Computed values

r2SCAN+rVV10 gives pyrite-type SiAs2 (No. 205) a unit-cell edge length a of 6.036 Å. In experiments on it, a = 6.023 Å (diffraction).